DFT results

formula  symmetry  case  experimental value  functional  remark  result
inverse Heusler Mn2CoGa  F-43m  (110) surface, 8.0 Å film  -  DFT (PBEsol)  doubtful  surface energy 2.69 J/m^2
cubic CoRuHfSc (110) surface  F-43m, cubic  8.9-Å-thick slab  -  DFT (r2SCAN)  -  near-Fermi-level density of states (DOS, window half-width ≈ 0.2 eV) 0.729 states/eV per atom
Fr2PdH6  Fm-3m  neutral H interstitial, 36-atom cell  -  MS0  doubtful: differences from other cells or methods may come from unequal k-meshes, smearings or other settings  max. atomic spin moment ms 0.375 μB
rhombohedral Mo6V (0001) surface  R-3m, rhombohedral  12.6-Å-thick slab  -  HISS  doubtful: it includes the strain energy of another functional's geometry  surface energy 3.61 J/m^2
tetragonal Al2Ga2Eu (100) surface  I4/mmm, tetragonal  6.3-Å-thick slab  -  hybrid DFT (HSE06)  -  near-Fermi-level density of states (DOS, window half-width ≈ 0.2 eV) 0.363 states/eV per atom; max. atomic spin moment ms 7.017 μB
cubic barium hexafluorosilicate (BaSiF6)  Fm-3m, cubic  (110) face, 15.1-Å-thick slab  -  r2SCAN-L  -  ionization potential 7.24 eV
rhombohedral MoTi4C4N  R-3m, rhombohedral  -  -  HSE12  -  near-Fermi-level density of states (DOS, window half-width ≈ 0.4 eV) 0.230 states/eV per atom
tetragonal Cu5AuPt2  I4/mmm, tetragonal  neutral Pt vacancy, 32-site supercell  -  r2SCAN+SOC  -  near-Fermi-level density of states (DOS, window half-width ≈ 0.4 eV) 0.388 states/eV per atom
monoclinic CdNa6Ge2  C2/m, monoclinic  neutral Cd vacancy, 36-site supercell  -  AM05  -  near-Fermi-level density of states (DOS, window half-width ≈ 0.4 eV) 0.346 states/eV per atom
tetragonal Ag2MgBa2  P4/mbm, tetragonal  Ca-for-Mg substitution, 1/6 substitution  -  DFT (PBEsol)  -  near-Fermi-level density of states (DOS, window half-width ≈ 0.4 eV) 0.711 states/eV per atom
tetragonal Co3WTi4 (110) surface  P4/mmm, tetragonal  8.5-Å-thick slab  -  DFT (r2SCAN)  -  near-Fermi-level density of states (DOS, window half-width ≈ 0.2 eV) 0.857 states/eV per atom
trigonal Ge2Si5C  P3m1, trigonal  -  -  DFT (PBEsol)  -  unit-cell parameter a 3.712 Å; c 12.31 Å
tetragonal GaAu2La2  P4/mbm, tetragonal  -  -  PET-MAD-S 1.6 (machine-learned potential)  -  VRH shear modulus G 16.39 GPa; E_VRH 45.50 GPa; C11 72.70 GPa; C12 64.33 GPa; C13 59.96 GPa; C33 100.8 GPa
monoclinic Hf5ScC6 (010) surface  C2/m, monoclinic  4.9-Å-thick slab  -  HSE12s  -  near-Fermi-level density of states (DOS, window half-width ≈ 0.2 eV) 0.333 states/eV per atom
antifluorite rubidium oxide  -  -  volume 25.52 Å³/atom (diffraction)  DFT (PBEsol)  -  average volume per atom 24.9 Å3/atom
rhombohedral Al2Ag2Co (11-20) surface  R3m, rhombohedral  8.4-Å-thick slab  -  r2SCAN+rVV10  -  magnetic moment per atom 0.34 μ_B/atom
rhombohedral Sn4ZnCo2 (10-11) surface  R-3m, rhombohedral  3.6-Å-thick slab  -  HISS  doubtful  near-Fermi-level density of states (DOS, window half-width ≈ 0.2 eV) 0.338 states/eV per atom
Sc2PtSn  P21/m  (010) surface, 8.8 Å film  -  hybrid DFT (HSE06)  -  calculated bandgap energy 0.00 eV
monoclinic Pb3S2I2 (110) surface  C2/m, monoclinic  12.3-Å-thick slab  -  WC  -  ionization potential 5.46 eV
orthorhombic CrU2N3 (010) surface  Immm, orthorhombic  5.5-Å-thick slab  -  DFT-LDA  -  magnetic moment per atom 0.69 μ_B/atom
CaY2AlO  P4/mmm  neutral O vacancy, 30-atom cell  -  DFT (r2SCAN)  -  average nearest-neighbor outward relaxation at the defect site 0.032 Å; largest displacement of a host atom 0.051 Å
monoclinic BiSc4As2  P2_1/m, monoclinic  neutral Sc vacancy (8-fold site), 28-site supercell  -  DFT (r2SCAN)  -  largest displacement of a host atom 0.187 Å
orthorhombic ordered Zr0.5Ti0.5GeO4  Cmm2, orthorhombic  Pd-for-Ge substitution (site 1 of 2), 1/4 substitution  -  DFT (PBEsol)  -  unit-cell parameter a 6.431 Å; cell parameter along the b axis 6.533 Å; c 6.071 Å; average nearest-neighbor distance at the 6-coordinate dopant site 1.998 Å; ΔV_atom/V_atom 1.458 %
tetragonal FeCrNbTa  P4mm, tetragonal  -  -  DFT (r2SCAN)  -  unit-cell parameter a 3.088 Å; c 6.106 Å; density 10.89 g/cm³; mean nearest-neighbour distance 2.661 Å; separation of the closest pair of atoms 2.661 Å